Li2NiAlO4 (space group C2/m) (-0.75% biaxial strain parallel to (001)) was studied in DFT (PBEsol), where its magnetization M equals 0.12 μB/atom.
Within LDA+U, LiCdCoF6 (space group P-31c) (FM state) is found to have a maximum site-projected spin moment of 3.208 Bohr magnetons.
SiGe7 (space group P-43m) (+1.6% biaxial strain in the (111) plane) was studied in DFT-LDA, where its energy relative to the unstrained structure equals 6.231 meV atom⁻¹ and its average in-plane normal stress (+ tensile, − compressive) equals 2.811 GPa.
Within r2SCAN meta-GGA, In2CrF5 (space group Cmcm) is found to have a magnetization M of 0.00 μB/atom.
Zr2TiVC4 (space group Pmmm) (under uniaxial strain of +3% in the [100] direction) was studied in revPBE, where its D(E) averaged from about 0.2 eV below to about 0.2 eV above E_F equals 0.324 states/eV per atom.
ReSTe (space group R3m) was studied in optB88-vdW, where its c13 equals 26.67 GPa, its c33 equals 60.37 GPa and its c44 equals 16.33 GPa.
Within DFT-LDA, rock-salt ScN is found to have an average volume per atom of 10.9 A^3/atom. Experiment gives it a volume of 11.46 Å³/atom (diffraction).
Within DFT (PBEsol), Li2NbOsS6 (space group R-3) (at 8 GPa) is found to have an average volume per atom of 15.5 A^3/atom.
Within DFT (PBE), Sc2O2Te (space group I4/mmm) (remark: without LO-TO splitting) is found to have a top zone-centre optical mode of 543 1/cm.
Within DFT (PBEsol), LaBiIn2O6 (space group P-3m1) is found to have a directionally averaged hole effective mass (harmonic mean) of 1.973 m₀.
NaLiSi2 (space group C2/c) was studied in PET-OMat-S (machine-learned potential), where its formation enthalpy equals 0.25 eV per atom.
TiCrC (space group P3m1) (at the lattice parameters of TiWC) was studied in DFT (PBE), where its D(E) averaged from about 0.2 eV below to about 0.2 eV above E_F equals 0.902 states/eV per atom, its mean magnitude of the group velocity on the Fermi surface equals 1.809 10⁵ m/s, its spin polarization ratio near the Fermi energy equals -43.20 %, its maximum site-projected spin moment equals 0.951 Bohr magnetons, its unscreened plasma energy averaged over polarisation directions equals 3.029 eV and its in-plane Drude plasma frequency equals 3.205 eV.
TaNb2N3 (space group Cm) (-2.4% biaxial strain parallel to (001)) was studied in DFT (PBE), where its D(E) averaged from about 0.2 eV below to about 0.2 eV above E_F equals 0.089 states/eV per atom.
SnO2 (space group P63mc) (+4.5% biaxial strain parallel to (0001)) was studied in DFT-LDA, where its energy relative to the unstrained structure equals 50.04 meV atom⁻¹ and its average in-plane normal stress (+ tensile, − compressive) equals 13.34 GPa.
rock-salt NaF (space group Fm-3m) was studied in r2SCAN meta-GGA, where its cell length a equals 4.582 Å, its crystallographic density D_x equals 2.899 g/cm³, its ⟨d_NN⟩ equals 2.291 Å, its minimum first-shell distance around F equals 2.291 Å and its maximum first-shell bond length around fluorine equals 2.291 Å. In the lab, NaF (Fm-3m) shows a = 4.62 Å (298 K, x-ray diffraction) and a density of 2.78 g/cm³ (villiaumite).
Within DFT (PBEsol), LaYAl2O6 (space group P4/mmm) (+1.6% uniaxial strain along [001], other dimensions held) (remark: without LO-TO splitting) is found to have a top zone-centre optical mode of 781 1/cm.
A 2D sheet of CoCrS2Br2 was studied in HSE06 hybrid DFT, where its magnetization M equals 0.50 μB/atom.
Zr2S3Se (space group P3m1) (at the lattice parameters of Sn2S3Se) was studied in rev-vdW-DF2, where its m_e* equals 0.72 m₀.
Within DFT-LDA, GeSiC2 (space group P-4m2) is found to have a formation enthalpy of 0.07 eV per atom.
Within DFT (PBE), Cs3Rb2Br2I3 (space group I4/mmm) (under uniaxial strain of +0.8% in the [001] direction) is found to have an average volume per atom of 50.6 A^3/atom.
CdHgZnS3 (space group P3m1) (+2% biaxial strain parallel to (0001)) was studied in DFT (PBE), where its strain perpendicular to the (0001) plane equals -1.464 %.
In3BN4 (space group P3m1) was studied in r2SCAN meta-GGA, where its crystallographic density D_x equals 6.423 g/cm³, its ⟨d_NN⟩ equals 1.933 Å, its cell length a equals 3.353 Å, its unit cell dimension c equals 10.92 Å and its average B-site bond length (4 nearest neighbors) equals 1.868 Å.
Cd6Se5Te (space group Cm) (+0.75% biaxial strain parallel to (010)) was studied in DFT (PBEsol), where its average volume per atom equals 29.4 A^3/atom.
NiCuAl2 (space group P4/mmm) (-3% biaxial strain in the (110) plane) was studied in DFT (PBE), where its D(E) averaged from about 0.2 eV below to about 0.2 eV above E_F equals 0.233 states/eV per atom, its mean magnitude of the group velocity on the Fermi surface equals 9.084 10⁵ m/s, its energy relative to the unstrained structure equals 21.73 meV atom⁻¹ and its average in-plane normal stress (+ tensile, − compressive) equals -9.691 GPa.
Ga2AlN2Sb (space group Imm2) was studied in PET-MAD-S 1.6 (machine-learned potential) (remark: doubtful: it relaxed to a cell whose proportions differ from the given one's by over 8%), where its average volume per atom equals 18.8 A^3/atom.
Within DFT (PBEsol), Ge7C5 (space group R3) is found to have an average volume per atom of 13.6 A^3/atom.
ZrSiC2 (space group R3m) was studied in r2SCAN meta-GGA, where its lowest zone-center optical phonon frequency (negative if imaginary) equals 143.6 1/cm, its mean high-frequency relative permittivity equals 12.36 and its isotropically averaged refractive index n(λ → ∞) equals 3.515.
CoPd (space group P-6m2) (under uniaxial strain of +2.4% in the [11-20] direction) was studied in DFT (PBEsol), where its cell length a equals 2.649 Å, its unit cell dimension c equals 4.165 Å, its crystallographic density D_x equals 10.67 g/cm³, its ⟨d_NN⟩ equals 2.590 Å, its minimum first-shell distance around Pd equals 2.590 Å and its maximum first-shell bond length around palladium equals 2.716 Å.
MnRhNiSn (space group F-43m) (at a pressure of 20 GPa) was studied in DFT (PBEsol), where its D(E) averaged from about 0.2 eV below to about 0.2 eV above E_F equals 0.696 states/eV per atom, its mean magnitude of the group velocity on the Fermi surface equals 4.091 10⁵ m/s, its spin polarization ratio near the Fermi energy equals -31.59 % and its maximum site-projected spin moment equals 3.428 Bohr magnetons.
Within DFT (PBEsol), TiNbWN3 (space group P3m1) is found to have a crystallographic density D_x of 10.23 g/cm³, a ⟨d_NN⟩ of 2.123 Å, a cell length a of 2.990 Å, a unit cell dimension c of 7.689 Å and an average W-site bond length (6 nearest neighbors) of 2.164 Å.
Within DFT (PBEsol), Cu2SeTe (space group P-6m2) (remark: without LO-TO splitting) is found to have a top zone-centre optical mode of 188 1/cm.
Within GFN1-xTB (tight binding), Ge3Si (space group P3m1) (sheared by +4.5% between the [0001] and [11-20] axes) (remark: without LO-TO splitting) is found to have a top zone-centre optical mode of 329 1/cm.